Computed values

When MgTe (β, wurtzite, P63mc) at ambient pressure is measured, the band gap is 3.49 eV (direct). Within DFT (LDA), wurtzite MgTe (at 4 GPa) is found to have a computed smallest valence-to-conduction band gap at the same k-point of 2.635 eV.
InB3N4 in P-43m was studied in DFT (PBEsol), where its isotropically averaged refractive index n(λ → ∞) equals 2.380 and its linear birefringence (e-ray index minus o-ray index) equals 0.000.
Experiment gives WP (Pnma) a volume of 14.39 Å³/atom (diffraction). WP in I41md was studied in PET-OMAD-S (machine-learned potential), where its atomic volume equals 14 Å³/atom.
Within hybrid DFT (HSE06), CsPS3 in Immm is found to have a computed smallest valence-to-conduction band gap at the same k-point of 3.111 eV.